DFT results

Measurements on unstrained ZnS (phase not stated) find a hole mass of 0.58 m_e (300 K, zincblende and wurtzite not distinguished). We ran DFT-r2SCAN on 8H-ZnS in P63mc (+2.4% biaxial strain in the (11-20) plane, other dimensions held) and found that its hole effective mass (harmonic mean over directions) is 0.476 mₑ, its strain energy is 11.88 meV atom⁻¹ and its average in-plane stress (tensile positive) is 4.030 GPa.
We ran DFT-PBEsol on AgNCO in R3m and found that its hole effective mass (harmonic mean over directions) is 1.246 mₑ.
We ran vdW-DF-cx on Rb₂CaPbBr₆ in Fm3̄m (in the unit cell of Cs₂CaPbBr₆) and found that its hole effective mass (harmonic mean over directions) is 1.206 mₑ.
We ran GLLB-SC on CsCl-type SrSe and found that its hole effective mass (harmonic mean over directions) is 0.430 mₑ.
We ran DFT (LDA) on Ba₂Zn₂PAsO in Cm (remark: doubtful) and found that its hole effective mass (harmonic mean over directions) is 0.380 mₑ.
We ran DFT (LDA) on C₁₃H₁₂N₂O₂ in P1̄ (+2.4% biaxial strain in (001), no Poisson relaxation) and found that its hole effective mass (harmonic mean over directions) is 5.804 mₑ.
We ran DFT-PBEsol on wurtzite-stannite Cu₂CdGeS₄ in Pmn2₁ (uniaxially strained by +1.6% along [001], zero transverse strain) and found that its hole effective mass (harmonic mean over directions) is 0.290 mₑ, its strain energy is 2.057 meV atom⁻¹ and its tension-positive uniaxial stress is 2.289 GPa.
When Sn2TiO4 in P42/mbc (+1.5% uniaxial strain along [110]) is calculated with mBEEF, the hole effective mass (harmonic mean over directions) is 0.927 mₑ.
In experiments on unstrained CdSe (P63mc), the hole mass is 0.6 m_e. We ran DFT-PBEsol on zinc blende CdSe (+2.25% uniaxial strain parallel to [111]) and found that its hole effective mass (harmonic mean over directions) is 0.130 mₑ, its strain energy is 2.569 meV atom⁻¹ and its tension-positive uniaxial stress is 1.388 GPa.
We ran rev-vdW-DF2 on GeClI in Pnma (remark: doubtful) and found that its hole effective mass (harmonic mean over directions) is 0.690 mₑ.
We ran HSE06+D3 on thiourea (CH₄N₂S) in Pnma (+2.4% uniaxial strain parallel to [001]) (remark: doubtful) and found that its hole effective mass (harmonic mean over directions) is 1.452 mₑ.
When N in P63/mmc is calculated with r²SCAN+D3(BJ) (remark: doubtful), the hole effective mass (harmonic mean over directions) is 3.133 mₑ.
When MgGeO₃ in P2₁/m (-3% uniaxial strain parallel to [010]) is calculated with DFT-r2SCAN, the hole effective mass (harmonic mean over directions) is 3.166 mₑ.
When SrCuSF in P4/nmm (-1.2% uniaxial strain along [001]) is calculated with DFT-PBEsol (remark: doubtful), the hole effective mass (harmonic mean over directions) is 0.856 mₑ.
When MgCd₂Se₃ in P3m1 (in the unit cell of MgCd₂S₃) is calculated with DFT-PBEsol, the hole effective mass (harmonic mean over directions) is 0.274 mₑ.
We ran SCAN on LiSrHfNbO6 in F-43m (remark: doubtful) and found that its hole effective mass (harmonic mean over directions) is 1.469 mₑ.
When Si₂HCl₅ in P2₁/c (+2.4% uniaxial strain parallel to [001]) is calculated with DFT (LDA), the hole effective mass (harmonic mean over directions) is 3.294 mₑ.
We ran mTASK on Be₂Zn₃Te₅ in R3m and found that its hole effective mass (harmonic mean over directions) is 0.311 mₑ.
When LaLuAl2O6 in P4/mmm (at 6 GPa) is calculated with vdW-DF2, the hole effective mass (harmonic mean over directions) is 0.947 mₑ.
We ran DFT-PBEsol on B3 BeS (-0.75% (111) biaxial strain) and found that its hole effective mass (harmonic mean over directions) is 0.457 mₑ, its strain energy is 1.209 meV atom⁻¹ and its average in-plane stress (tensile positive) is -1.787 GPa.
We ran SOGGA11 on AgAlO₂ in P6₃/mmc ([0001], [112̄0] shear strain component = +4.5%) (remark: doubtful) and found that its hole effective mass (harmonic mean over directions) is 7.170 mₑ.
We ran DFT-PBEsol on ordered Sc₀.₂₅Ga₀.₅Al₀.₂₅N in Pmm2 and found that its hole effective mass (harmonic mean over directions) is 1.414 mₑ, its shear modulus (VRH average) is 74.86 GPa, its Young's modulus E in the Hill approximation is 196.7 GPa, its 50th-percentile optical transition energy is 6.383 eV and its VRH Poisson's ratio is 0.314.
We ran DFT-r2SCAN on KSnAs in P6₃mc (in the unit cell of KSnSb) and found that its hole effective mass (harmonic mean over directions) is 0.385 mₑ.
When KAgGe2H6 in Pm is calculated with DFT (LDA) (remark: doubtful: it relaxed to a cell whose proportions differ from the given one's by over 8%), the hole effective mass (harmonic mean over directions) is 0.523 mₑ.
We ran DFT-r2SCAN on Sc₃GaAl₂N₆ in Cm (uniaxially strained by +1.6% along [001], zero transverse strain) and found that its hole effective mass (harmonic mean over directions) is 0.634 mₑ, its strain energy is 2.897 meV atom⁻¹ and its tension-positive uniaxial stress is 5.045 GPa.
When SrCd₂H₆ in C2/m is calculated with GLLB-SC, the hole effective mass (harmonic mean over directions) is 0.675 mₑ.
We ran AM05 on RbPH in P1 and found that its hole effective mass (harmonic mean over directions) is 2.566 mₑ.
We ran DFT-PBEsol on BaSrTi2Sn4O12 in I4mm (+2% biaxial strain in the (001) plane) and found that its hole effective mass (harmonic mean over directions) is 1.183 mₑ, its strain energy is 6.334 meV atom⁻¹ and its average in-plane stress (tensile positive) is 4.335 GPa.
We ran DFT-PBEsol on Ga₂F₃ in C2/m (pressure: 16 GPa) and found that its hole effective mass (harmonic mean over directions) is 1.012 mₑ.
We ran TASK on Xe in Im3̄m (remark: doubtful) and found that its hole effective mass (harmonic mean over directions) is 2.602 mₑ.
Measurements on unstrained GeS (orthorhombic layered, Pnma) find a hole mass of 1.59 m_e (along b, 77 K, ARPES). We ran r²SCAN+rVV10 on orthorhombic GeS in Pnma (+5.4% shear strain between [100] and [010]) and found that its hole effective mass (harmonic mean over directions) is 0.952 mₑ, its strain energy is 4.518 meV atom⁻¹ and its shearing stress (τ) is 1.252 GPa.
When Rb4AuI2Cl in P-1 is calculated with DFT-PBEsol (remark: doubtful), the hole effective mass (harmonic mean over directions) is 2.526 mₑ.